Compound  Case  Theory  Volume [Å³/atom]  expt.
B3 ZnO  +0.8% isotropic strain within the (110) plane  DFT (PBEsol)  11.9  unstrained ZnO (P63mc): volume 11.80 Å³/atom (diffraction)